Computed values

Formula; Symmetry; System; expt.; Functional; Remark; Result
ZrTi2SnSe8; -; neutral Se vacancy (V_Se) (next to 1 Sn and 2 Ti) in a sheet, periodic cell with 24 atoms; -; HSE06; -; "calculated largest E_g near the Fermi energy 0.924 eV; calculated HOMO-LUMO gap 0.924 eV"
K2NiF4-type Ca2SiO4; -; Ni at the Ca position (Ni_Ca), with 25% nickel; -; revPBE0; -; "calculated largest E_g near the Fermi energy 4.863 eV; calculated HOMO-LUMO gap 4.863 eV; net μ_spin per cell 2 μ_B; max. atomic spin moment m_s 1.691 μ_B"
NbVO5; Pnma, #62; -; -; r2SCAN+rVV10; -; "calculated largest E_g near the Fermi energy 2.330 eV; calculated HOMO-LUMO gap 2.330 eV"
zircon LuVO4; -; Te at the vanadium position (Te_V), 1 out of 8; undoped LuVO4 (I41/amd): band gap 3.76 eV (optical absorption); HSE06; -; "calculated largest E_g near the Fermi energy 2.740 eV; calculated HOMO-LUMO gap 1.717 eV; net μ_spin per cell 1 μ_B; max. atomic spin moment m_s 0.163 μ_B"
K8Au2TeCl5; Cmmm; far pair; -; M11; doubtful; "calculated largest E_g near the Fermi energy 5.163 eV; calculated HOMO-LUMO gap 5.163 eV"
Rb8Ag4As4SeS15; P1, #1; -; -; PBEsol; -; "calculated largest E_g near the Fermi energy 1.268 eV; calculated HOMO-LUMO gap 1.268 eV"
In4Al3P2As5; P1, #1; neutral As-on-Al antisite (As_Al) (next to 4 As), periodic cell with 28 atoms; -; r2SCAN+D3(BJ); -; "calculated largest E_g near the Fermi energy 0.345 eV; calculated HOMO-LUMO gap 0.345 eV"
CdHg2STe2; Imm2, #44; Sb at the Hg position (Sb_Hg) (next to 4 Te), 1 out of 10; -; PBEsol; -; "calculated largest E_g near the Fermi energy 0.381 eV; calculated HOMO-LUMO gap 0.000 eV"
In2SSe2; I4_1md, #109; Ga at the In position (Ga_In), 1 out of 12; -; optPBE-vdW; -; "calculated largest E_g near the Fermi energy 1.349 eV; calculated HOMO-LUMO gap 1.349 eV"
Cd4S3Se; P-4m2, #115; Bi at the Cd position (Bi_Cd) (next to 2 S and 2 Se), 1 out of 16; -; BLYP; -; "calculated largest E_g near the Fermi energy 0.924 eV; calculated HOMO-LUMO gap 0.000 eV"
MgCdSn4O6; Cm, #8; -; -; HSE06+D3(BJ); -; "calculated largest E_g near the Fermi energy 2.009 eV; calculated HOMO-LUMO gap 2.009 eV"
beta-Li3TaO4; -; Pt at the Li position (Pt_Li) (site 3 of 3), 1 out of 12; undoped Li3TaO4 (C2/c): smallest direct gap 4.85 eV (diffuse reflectance); HSE06; -; "calculated largest E_g near the Fermi energy 2.180 eV; calculated HOMO-LUMO gap 2.180 eV; net μ_spin per cell 1 μ_B; max. atomic spin moment m_s 0.667 μ_B"
SrV4O10; P-1, #2; Pt at the vanadium position (Pt_V) (site 3 of 4), 1 out of 8; -; HSE06; doubtful; calculated largest E_g near the Fermi energy 1.823 eV
Mg2Ga10B3N3P12; P1, #1; small pair separation; -; HSE06; -; "calculated largest E_g near the Fermi energy 0.759 eV; calculated HOMO-LUMO gap 0.000 eV; max. atomic spin moment m_s 0.000 μ_B"
CdSiP2; I-42d; -; band gap 2.2 eV; HSE12; -; "calculated largest E_g near the Fermi energy 2.239 eV; calculated HOMO-LUMO gap 2.239 eV"
Ba2AlNbO6; P4/mmm, #123; neutral Al self-interstitial (Al_i), periodic cell with 30 atoms; -; HSE06; doubtful: the moment doesn't fit the electron count, so bands are partly filled on this k-mesh; "calculated largest E_g near the Fermi energy 2.080 eV; calculated HOMO-LUMO gap 0.000 eV; net μ_spin per cell 2.5 μ_B; max. atomic spin moment m_s 0.496 μ_B"